{"compound": "Fe3N8", "space_group": "R-3m", "system": "spins 120° order", "method": "HSE06", "calculated band gap [eV]": 0.00}
{"compound": "VTi5Al2", "space_group": "R-3m", "method": "PBEsol", "remark": "doubtful: a reported test of magnetic order or of stability may not show what is said of it", "magnetization M [μ_B/atom]": 0.37}
{"compound": "In2Ga3As2Bi3", "space_group": "Imm2", "system": "+0.75% biaxial strain in the (001) plane", "method": "LDA", "average DOS within approximately ±0.2 eV of the Fermi level [states/eV per atom]": 0.105}
{"compound": "LaMnTiPb2", "space_group": "I-4m2", "method": "PBEsol", "remark": "not the ground state; doubtful", "ρ [g/cm3]": 9.090, "average nearest-neighbor distance ⟨dNN⟩ [angstrom]": 2.884, "unit-cell edge length a [angstrom]": 4.325, "unit-cell edge length c [angstrom]": 12.82, "average distance from the Pb site to its 5 nearest neighbors [angstrom]": 2.803}
{"compound": "Li2TaNbO6", "space_group": "R3", "method": "RS-DDH", "calculated band gap [eV]": 5.53}
{"compound": "BaNiO3-type BaTiSe3", "system": "+2% uniaxial strain along [0001]", "method": "r²SCAN", "calculated band gap [eV]": 0.00, "expt.": "unstrained BaTiSe3 (P63/mmc): band gap 0.2 eV (polarised FTIR transmission)"}
{"compound": "Zr2PdCu", "space_group": "P4/mmm", "system": "+2% uniaxial strain along [110]", "method": "TPSS", "average DOS within approximately ±0.2 eV of the Fermi level [states/eV per atom]": 1.097, "average band velocity magnitude at EF [10⁵ m/s]": 3.357}
{"compound": "C6H3Cl3", "space_group": "C2/c", "system": "-2.4% biaxial strain in the (001) plane, other dimensions held", "method": "HSE06+D3", "calculated Eg^dir [eV]": 4.792, "E(ε) − E(0) [meV/atom]": 1.225, "average in-plane normal stress (+ tensile, − compressive) [GPa]": -0.601}
{"compound": "WRe2S2Se4", "space_group": "P3m1", "method": "rev-vdW-DF2", "average DOS within approximately ±0.2 eV of the Fermi level [states/eV per atom]": 0.532}
{"compound": "LuGe", "space_group": "Cmcm", "system": "on the lattice of YGe", "method": "r²SCAN+SOC", "average DOS within approximately ±0.2 eV of the Fermi level [states/eV per atom]": 0.435, "average band velocity magnitude at EF [10⁵ m/s]": 5.340}
{"compound": "InScB2N4", "space_group": "I-42m", "method": "LDA", "remark": "doubtful", "direction-averaged hole mass mh (harmonic mean) [m_e]": 1.667}
{"compound": "Ba2Pt4Sn3Bi", "space_group": "P-4m2", "method": "MS1", "mean atomic volume [Å³/atom]": 24.4}
{"compound": "AuNi3Sn3", "space_group": "Cm", "method": "PBEsol", "formation enthalpy [eV per atom]": -0.21}
{"compound": "SrPb2Te3", "space_group": "Immm", "method": "PET-OMat-S (machine-learned potential)", "mean atomic volume [Å³/atom]": 36.4}
{"compound": "Mg4RuCu3", "space_group": "P4/mmm", "method": "HSE06", "incompressibility [GPa]": 81}
{"compound": "HfSi", "space_group": "F-43m", "method": "MACE-MPA-0 (machine-learned potential)", "mean atomic volume [Å³/atom]": 28.1, "expt.": "HfSi (Pnma): volume 16.97 Å³/atom (diffraction)"}
{"compound": "Y3AlO6", "space_group": "R3", "method": "PBEsol", "formation enthalpy [eV per atom]": -3.45}
{"compound": "PbAg2S2", "space_group": "I41/amd", "method": "HLE17", "conduction-band effective mass [m_e]": 0.29}
{"compound": "Hg7S2Se2Te3", "space_group": "R3m", "method": "Stillinger-Weber (force field)", "mean atomic volume [Å³/atom]": 29.4}
{"compound": "HfTiRhCu3", "space_group": "P4mm", "method": "SevenNet-l3i5 (machine-learned potential)", "incompressibility [GPa]": 138}
{"compound": "zinc blende CdSe", "space_group": "F-43m", "system": "+2.4% biaxial strain in the (110) plane, other dimensions held", "method": "GW (G₀W₀@HSE06)", "calculated Eg^dir [eV]": 1.640, "expt.": "unstrained CdSe (sphalerite, F-43m): band gap 1.7 eV (300 K, direct)"}
{"compound": "Pb2BeSTe2", "space_group": "I4/mmm", "method": "SevenNet-0 (machine-learned potential)", "lowest zone-center optical phonon frequency (negative if imaginary) [cm⁻¹]": -336.5}
{"compound": "TiCu2Al", "space_group": "P4/mmm", "method": "HISS", "mean atomic volume [Å³/atom]": 13.8, "expt.": "TiCu2Al (Fm-3m): volume 13.66 Å³/atom (diffraction)"}
{"compound": "CsRbSn2O3", "space_group": "R-3m", "method": "LDA", "remark": "doubtful: it includes the strain energy of another functional's geometry", "formation enthalpy [eV per atom]": -1.62}
{"compound": "MnRhCoAl", "space_group": "P42/mmc", "method": "HSE06", "average DOS within approximately ±0.4 eV of the Fermi level [states/eV per atom]": 0.402, "electron spin polarization in an energy window around EF [%]": -42.85, "largest atomic spin magnetic moment [μB]": 3.935}
{"compound": "U2Co3Si", "space_group": "P63/mmc", "method": "PBEsol", "average DOS within approximately ±0.4 eV of the Fermi level [states/eV per atom]": 1.571, "electron spin polarization in an energy window around EF [%]": 3.10, "largest atomic spin magnetic moment [μB]": 0.111}
{"compound": "C6H16O14", "space_group": "P-1", "system": "at 1 GPa", "method": "evGW0@r²SCAN", "calculated Eg^dir [eV]": 8.629}
{"compound": "C6I2N4Te2", "space_group": "P21/c", "system": "at 6 GPa", "method": "HSE06+D3(BJ)", "calculated band gap [eV]": 0.00}
{"compound": "Zr2HgAl", "space_group": "P4/mmm", "method": "LDA", "formation enthalpy [eV per atom]": -0.44}
{"compound": "BaZnBiSb", "space_group": "I4/mmm", "method": "M06-SX", "calculated band gap [eV]": 0.00}
{"compound": "Sr2Cu2MgO2Se2", "space_group": "I4/mmm", "method": "GAM", "conduction-band effective mass [m_e]": 0.18}
{"compound": "V3FeAl2C2", "space_group": "P3m1", "system": "+2% biaxial strain in the (0001) plane, other dimensions held", "method": "r²SCAN", "magnetization M [μ_B/atom]": 0.23}